Calculated properties

With DFT-r2SCAN, we obtain for Er2Ni3B6 (Cmmm) a bulk modulus of 202 GPa. Calculations on ScNi5 (F-43m) with DFT-r2SCAN yield a bulk modulus of 175 GPa. Calculations on MnGe (P213) with DFT-r2SCAN yield a bulk modulus of 78 GPa. In the lab, it shows a bulk modulus of 106 GPa (cubic B20, powder, neutron diffraction under pressure). With r²SCAN+rVV10, we obtain for KAlSb4 (Pnma) a bulk modulus of 26 GPa. Calculations on Tl2S3 (Cc) with DFT-r2SCAN yield a bulk modulus of 20 GPa. With r²SCAN+rVV10, we obtain for Sr2CaAs2 (Ibam) a bulk modulus of 39 GPa. With DFT-r2SCAN, we obtain for FeZn (P4/mmm) a bulk modulus of 138 GPa. With r²SCAN+rVV10, we obtain for Na2HgO2 (I4/mmm) a bulk modulus of 54 GPa. Calculations on Cs2GeSe3 (C2/m) with r²SCAN+rVV10 yield a bulk modulus of 15 GPa. With DFT-r2SCAN, we obtain for Fe5Cu4 (I4/mmm) a bulk modulus of 157 GPa. Calculations on Lu2Co3Al (R-3m) with DFT-r2SCAN yield a bulk modulus of 109 GPa. Calculations on RaCu(PO4)F (P212121) with r²SCAN+U yield a bulk modulus of 83 GPa. Calculations on Sc5Bi4Se (I4/mmm) with r²SCAN+rVV10 yield a bulk modulus of 69 GPa. Calculations on Li4Lu2O5 (Cmmm) with DFT-r2SCAN yield a bulk modulus of 118 GPa. With DFT-r2SCAN, we obtain for Zn2InSbO6 (R3) a bulk modulus of 184 GPa. Calculations on Bi(N3)3 (P-1) with r²SCAN+rVV10 yield a bulk modulus of 26 GPa.